perovskite LaInO$_3$ by HSE06 hybrid DFT -> unit-cell parameter a 5.941 Å, cell length b 8.242 Å, length of lattice vector c 5.716 Å; vs measured: a = 5.932, b = 8.214, c = 5.718 Å (powder XRD, on the paper's own axes)
BaCaZnSe3 (Cmcm), Sr substituting for Ba, 1 in 6 by HSE06 hybrid DFT -> calculated largest E$_g$ near the Fermi energy 2.812 eV, calculated highest occupied to lowest unoccupied eigenvalue gap 2.812 eV
hexagonal Nb$_4$GaC$_3$ (No. 194), Hf atom occupying a Nb lattice site (3-fold site), x_Hf = 12.5% by rev-vdW-DF2 -> near-Fermi-level density of states (DOS, window half-width ≈ 0.4 eV) 0.272 states/eV per atom
tetragonal Ca$_2$MgPt$_4$Al$_3$ (No. 115), Li atom occupying a Mg lattice site, substitution level 1/4 by r2SCAN meta-GGA -> near-Fermi-level density of states (DOS, window half-width ≈ 0.4 eV) 0.391 states/eV per atom
In3Ga2Al3As8 (P222), Cd substituting for In (site 2 of 3), 1 in 6 by DD-PBE0 (remark: doubtful: the moment doesn't fit the electron count, so bands are partly filled on this k-mesh) -> calculated largest E$_g$ near the Fermi energy 0.730 eV, calculated highest occupied to lowest unoccupied eigenvalue gap 0.000 eV, total spin moment per cell 0.500 Bohr magnetons, maximum site-projected spin moment 0.055 Bohr magnetons
cubic PuRu (No. 221), (110)-oriented surface, d$_{slab}$ = 4.7 Å by DFT-LDA (remark: doubtful) -> magnetic moment per atom 2.20 μ_B/atom
In5AlP6 (Pmm2), Hg substituting for In (site 2 of 3), 1 in 10 by HSE06 hybrid DFT -> calculated largest E$_g$ near the Fermi energy 1.319 eV, calculated highest occupied to lowest unoccupied eigenvalue gap 0.000 eV
monoclinic Ba$_2$YZrO$_6$ (No. 12), Cl atom occupying an O lattice site (5-fold site), substitution level 1/18 by GGA-PBEsol -> near-Fermi-level density of states (DOS, window half-width ≈ 0.4 eV) 0.769 states/eV per atom
In6GaP4As3 (P1), neutral In vacancy (site 1 of 6), 28-atom cell, from the pure elements by r2SCAN meta-GGA -> defect formation enthalpy ΔH$_f$ 3.81 eV
monoclinic Mg$_2$SnGeN$_4$ (No. 7) by PET-OMAD-S (machine-learned potential) -> bulk modulus 138 GPa
A15 Cr$_3$Rh, Ti atom occupying a Cr lattice site, substitution level 1/24 by r2SCAN meta-GGA (remark: doubtful: it includes the strain energy of another functional's geometry) -> substitution energy E$_{sub}$ -4.00 eV
Ca2MgO3 (Immm), (001) surface, 14.6 Å film by rMS-RPBEl -> E$_{vac}$ − E$_{CBM}$ 0.92 eV
monoclinic MnGeCl$_4$ (No. 12) by rVV10 -> magnetic moment per atom 0.83 μ_B/atom
IrAsTe (P21/c) by TM -> calculated E$_{gap}$ 0.21 eV
rhombohedral La$_5$As$_4$Bi (No. 166) by GGA-PBEsol -> average volume per atom 29.7 Å³/atom
K3Na2I5 (Immm), (010) surface, 13.7 Å film by r2SCAN+D3(BJ)-ATM -> surface formation energy 0.16 J m-2